Relaxed structures from a DFT study of interstitial W in GaP (F-43m)

They can include metastable forms and reference structures, such as a clean host or a free molecule. Learned potentials proposed many of the starting structures, and made any amorphous part.

A periodic cell (Ga27P27W, charge +3, atomic moments summing to 0.8 μB), relaxed in r2SCAN with forces of up to 0.15 eV/Å left:
55
Lattice="-8.178 0 8.178 0 8.178 8.178 -8.178 8.178 0" pbc="T T T"
Ga -5.488 5.489 0.005
Ga -8.174 8.177 0.006
Ga -2.692 0.034 2.695
Ga -5.442 2.735 2.737
Ga -0.02 2.698 2.699
Ga -2.732 5.449 2.731
Ga -8.171 5.488 2.694
P -4.089 4.093 4.091
P -6.806 6.813 4.101
P -9.546 9.551 4.101
Ga -2.737 2.737 5.445
Ga -8.205 8.159 5.401
Ga -5.485 0.032 5.487
Ga -8.177 2.701 5.476
Ga -5.448 5.447 5.45
Ga -0.023 5.496 5.496
Ga -10.842 5.623 5.498
Ga -5.718 10.852 5.657
P -6.809 4.088 6.808
P -4.089 6.815 6.8
P -12.26 9.551 6.814
P -9.544 12.252 6.815
P -9.495 6.82 6.866
P -6.888 9.412 6.91
Ga -5.478 2.7 8.169
Ga -8.17 5.385 8.186
Ga -2.682 5.496 8.161
Ga -5.388 8.143 8.215
Ga -10.963 8.157 8.155
Ga -8.178 10.941 8.182
Ga -2.704 10.88 8.177
P -9.553 4.09 9.546
P -6.834 6.802 9.521
P -9.452 9.411 9.469
P -15.006 9.543 9.533
P -4.095 9.554 9.544
P -12.223 12.242 9.533
P -6.809 12.253 9.548
P -9.535 15.011 9.54
P -12.265 6.816 9.557
Ga -10.692 10.852 10.65
Ga -5.494 5.553 10.874
Ga -13.654 8.211 10.893
Ga -8.14 8.145 10.967
P -9.573 12.233 12.244
P -9.555 6.815 12.264
P -12.255 9.646 12.281
P -6.812 9.554 12.263
W -12.256 12.115 12.286
P -15.015 12.24 12.308
P -12.263 15.043 12.271
Ga -10.872 8.206 13.656
P -9.521 9.538 15.013
P -12.294 12.234 14.955
P -14.999 15.011 14.998
